Calculated properties

cubic diamond (C), +4.5% uniaxial strain along [001] by PET-MAD-S 1.6 (machine-learned potential) -> cell volume per atom 5.8 Å3/atom [measured: unstrained C (Fd-3m): volume = 5.67 Å³/atom (323 K, diffraction)]
RuRhCo2Al4 (Pmm2), +1% uniaxial strain along [001] by MACE-MPA-0 (machine-learned potential) -> cell volume per atom 12.7 Å3/atom
Pb3SnSTe3 (No. 123), +1% biaxial strain in the (001) plane by LDA -> cell volume per atom 30.4 Å3/atom
InGaPSb (No. 25), -2.4% biaxial strain in the (001) plane by PW91 -> cell volume per atom 27.8 Å3/atom
Ba2CuWO6 (barium copper tungsten oxide) (No. 225) by PET-OMat-S (machine-learned potential) -> cell volume per atom 13.9 Å3/atom [measured: Ba2CuWO6 (I4/m): volume = 13.37 Å³/atom (diffraction)]
In3Al2BN6 (No. 157) by PET-MAD-S 1.6 (machine-learned potential) -> cell volume per atom 12.0 Å3/atom
SnSi2O6 (C2) by PBEsol+D3 -> cell volume per atom 12.9 Å3/atom
LiH2N (No. 82), at 2 GPa by r²SCAN -> cell volume per atom 7.3 Å3/atom [measured: LiH2N (I-4) at ambient pressure: volume = 8.13 Å³/atom (diffraction)]
AlBP2 (No. 164), at 2 GPa by PBE+D3(BJ) -> cell volume per atom 13.9 Å3/atom
Sn4S5Se3 (P3m1) by PBE+D3(BJ) -> cell volume per atom 23.5 Å3/atom
YGaAl2N4 (yttrium gallium aluminum nitride) (No. 111) by revPBE -> cell volume per atom 12.9 Å3/atom
intermetallic Mn2Cu3 (No. 139), -1% uniaxial strain along [100] by MACE-MPA-0 (machine-learned potential) -> cell volume per atom 13.1 Å3/atom